DFT results

- FrRb2Ag3Sb2 (R-3m), neutral Fr vacancy, supercell size: 32 atoms: AM05 (remark: doubtful) net spin moment of the cell 0.001 μB, largest spin moment on one atom 0.000 μB
- MgSn4Se5 (C2/m), Ga substituting for Sn (site 2 of 2), 1 in 12: r2SCAN meta-GGA (remark: doubtful: a reported test of magnetic order or of stability may not show what is said of it) mean distance from the doped site to its 6 nearest neighbours 3.047 Å
- Zr2TiS4Se2 (Cm), 2D sheet, 2 layers thick: rVV10 ionization energy 5.96 eV
- Ni2Si (Pmmn), neutral Ni-on-Si antisite, supercell size: 36 atoms: HSE06 hybrid DFT density of states within about 0.4 eV of the Fermi level 0.387 states/eV per atom
- 3R-AgInO2: HSE06 hybrid DFT lattice constant a 3.296 Å, lattice constant c 18.89 Å, density 7.141 g/cm³, mean distance to the nearest neighbour 2.107 Å, mean distance from Ag to its 2 nearest neighbours 2.083 Å; vs experiment: a = 3.277, c = 18.887 Å (3-layer polytype, powder XRD)
- Y5P4S (100) surface (I4/m), thickness t = 8.8 Å: HISS (remark: doubtful: it includes the strain energy of another functional's geometry) surface energy 1.13 J/m²
- La2PoH4 (R-3m), Sb atom occupying a Po lattice site, 1 out of 4: BEEF-vdW calculated widest gap near the Fermi level 1.115 eV, calculated gap between filled and empty levels 0.000 eV
- La8PtAu2, (110) film, about 10 Å thick (on the ordered crystal's own axes), with Lu for the outermost La: r2SCAN meta-GGA work function 3.01 eV
- Ba2AgIn3Sn4 (C222), Al atom occupying a Sn lattice site (site 1 of 3), 1 out of 12: GGA-PBEsol density of states within about 0.4 eV of the Fermi level 0.359 states/eV per atom
- LaRu2SiAs (100) surface (I4mm), thickness t = 12.6 Å: GGA-PBEsol surface energy 1.95 J/m²
- PtAg3Zn4 (110) surface (P4/mmm), thickness t = 6.1 Å: r2SCAN meta-GGA surface energy 1.17 J/m²
- MgHf5Ir6 (001) surface (Immm), thickness t = 19.6 Å: rev-vdW-DF2 work function 4.77 eV
- HfSnO4 (P-421m), neutral H interstitial defect, supercell size: 24 atoms, reference: pure elements: AM05 (remark: doubtful: it includes the strain energy of another functional's geometry) formation energy 1.30 eV
- WTiSiGe3 (C2): GGA-PBEsol formation energy -0.29 eV per atom
- Lu2ZrO5 (001) surface (Cmcm), thickness t = 5.4 Å: GGA-PBEsol calculated smallest direct gap 3.091 eV
- Pd2PtSn2 (100) surface (Cmc21), thickness t = 8.6 Å: HSE06 hybrid DFT calculated band gap 0.00 eV
- Pb2TiRuO6 (Pm): SCAN+rVV10 volume 13.7 Å³ per atom
- Ga2AlN2As (P3m1): HSE06 hybrid DFT elastic constant C33 261.3 GPa, elastic constant C44 58.70 GPa, Poisson's ratio (Hill average) 0.290
- BiSbS2I2 (Pmn21), 2D sheet, 1-layer slab: HSE06@PBE (remark: doubtful: the k-points may have missed a band edge, or a crossing of bands) ionization energy 6.15 eV
- Ti5In3 (P63/mcm): HSE06 hybrid DFT density of states within about 0.4 eV of the Fermi level 0.739 states/eV per atom
- Ti4Nb4Zn (100) surface (I4/mmm), thickness t = 18.7 Å: r²SCAN+rVV10 surface energy 2.42 J/m²
- TiNiAg (110) surface (I4mm), thickness t = 6.7 Å: r2SCAN meta-GGA work function 4.45 eV
- SrNiGa3 (100) surface (I4mm), thickness t = 6.4 Å: r2SCAN meta-GGA surface energy 1.01 J/m²
- Ga2SeS4 (I4/m): r2SCAN meta-GGA (remark: doubtful: the cell and its end members may not have kept one structure) energy of mixing from Ga2Se5 and Ga2S5 in the I4/m structure -78.16 meV/atom